Calculated properties

Cu2CdGeO4 [I4mm], using the Cu2CdSnO4 cell parameters by DFT-r2SCAN => density of states within about 0.2 eV of the Fermi level 0.380 states/eV per atom
Ti2YScO6 [P3m1] by vdW-DF => density of states within about 0.2 eV of the Fermi level 0.387 states/eV per atom, spin polarisation near the Fermi level 97.86 %, largest spin moment on one atom 0.958 μB
NiCuZn2 [Pmmm], (010) plane strained biaxially by -1.2% by DFT-PBE => density of states within about 0.2 eV of the Fermi level 0.419 states/eV per atom, mean Fermi velocity 6.449 10⁵ m/s, energy relative to the unstrained cell 0.694 meV/atom, mean in-plane stress, positive in tension -0.460 GPa
Li4Tl2CTe [R-3m], on the lattice of Li4Tl2CSe by AM05 => density of states within about 0.2 eV of the Fermi level 0.256 states/eV per atom
CrMnSe2 [P-3m1], pressure: 5 GPa by DFT-r2SCAN (remark: not the ground state) => density of states within about 0.2 eV of the Fermi level 0.493 states/eV per atom, spin polarisation near the Fermi level 25.48 %, largest spin moment on one atom 3.980 μB
HfTa3N4 [R-3m], at 2 GPa by DFT-PBEsol => density of states within about 0.2 eV of the Fermi level 0.395 states/eV per atom
RuBr3 (ruthenium tribromide) [P63/mcm], (0001) plane strained biaxially by +1.2% by r²SCAN+rVV10 => density of states within about 0.2 eV of the Fermi level 0.707 states/eV per atom
NbCrAlC [P-6m2], (11-20) plane strained biaxially by +0.8% by DFT-r2SCAN => density of states within about 0.2 eV of the Fermi level 0.618 states/eV per atom, energy relative to the unstrained cell 1.888 meV/atom, mean in-plane stress, positive in tension 3.038 GPa
NiGaAs [F-43m], using the NiSiAs cell parameters by DFT-PBEsol => density of states within about 0.2 eV of the Fermi level 0.316 states/eV per atom, mean Fermi velocity 6.955 10⁵ m/s, largest spin moment on one atom 0.000 μB
FePtNi2 [P3m1] by DFT-r2SCAN => density of states within about 0.2 eV of the Fermi level 0.860 states/eV per atom, mean Fermi velocity 3.762 10⁵ m/s, spin polarisation near the Fermi level -61.94 %, largest spin moment on one atom 3.041 μB
Si5Ge4Sn [R3m], (0001)-plane biaxial strain: +1.6%, cell clamped out of plane by DFT-PBE => density of states within about 0.2 eV of the Fermi level 0.066 states/eV per atom, energy relative to the unstrained cell 5.484 meV/atom, mean in-plane stress, positive in tension 2.467 GPa
Pt3NiGeSi3 [Pm], uniaxial strain ∥ [100]: +2%, transverse dimensions constant by DFT-PBE => density of states within about 0.2 eV of the Fermi level 0.281 states/eV per atom
L12 Fe3Pt [Pm-3m] by DFT-r2SCAN => density of states within about 0.2 eV of the Fermi level 0.960 states/eV per atom, mean Fermi velocity 3.064 10⁵ m/s, spin polarisation near the Fermi level -79.43 %, largest spin moment on one atom 3.050 μB [measured: ordered moment = 2.7 μB (Cu3Au type, for Fe, 4.2 K, atomically ordered)]
HfNbCN [R3m], on the lattice of HfWCN by r²SCAN+rVV10 => density of states within about 0.2 eV of the Fermi level 0.309 states/eV per atom, mean Fermi velocity 7.056 10⁵ m/s
CuCo7 [P4/mmm] by DFT-r2SCAN => density of states within about 0.2 eV of the Fermi level 0.689 states/eV per atom, spin polarisation near the Fermi level -63.23 %, largest spin moment on one atom 1.891 μB
SnSi2Ge3 [P3m1], uniaxial strain ∥ [0001]: +2%, transverse dimensions constant by DFT-PBEsol => density of states within about 0.2 eV of the Fermi level 0.073 states/eV per atom, energy relative to the unstrained cell 4.071 meV/atom, uniaxial stress, positive in tension 2.684 GPa
TaNbC2 [R-3m], uniaxial strain ε = -2.25% along [1-100] by DFT-r2SCAN => density of states within about 0.2 eV of the Fermi level 0.316 states/eV per atom, mean Fermi velocity 7.915 10⁵ m/s
ZrVC2 [R-3m], using the TiVC2 cell parameters by DFT-PBEsol => density of states within about 0.2 eV of the Fermi level 0.375 states/eV per atom, mean Fermi velocity 4.506 10⁵ m/s
LiMgGa2Ge2 [P3m1] by DFT-r2SCAN => density of states within about 0.2 eV of the Fermi level 0.262 states/eV per atom
B11 ZrAg by DFT (LDA) => density of states within about 0.2 eV of the Fermi level 0.576 states/eV per atom, mean Fermi velocity 4.858 10⁵ m/s
bcc Fe [Im-3m], -1.2% uniaxial strain along [001] by DFT-PBEsol => density of states within about 0.2 eV of the Fermi level 0.948 states/eV per atom, mean Fermi velocity 4.144 10⁵ m/s, spin polarisation near the Fermi level 44.80 %, largest spin moment on one atom 2.093 μB, energy relative to the unstrained cell 1.205 meV/atom, uniaxial stress, positive in tension -2.759 GPa [measured: unstrained Fe (Im-3m): ordered moment = 2.2 μB (for Fe, by neutron scattering)]
AgSn3 [P-6m2] by DFT (LDA) => density of states within about 0.2 eV of the Fermi level 0.442 states/eV per atom, mean Fermi velocity 10.10 10⁵ m/s
V3CN2 [R32], on the lattice of Nb3CN2 by DFT-PBE => density of states within about 0.2 eV of the Fermi level 0.845 states/eV per atom
HfNb2TiC4 [R3m] by DFT (LDA) => density of states within about 0.2 eV of the Fermi level 0.313 states/eV per atom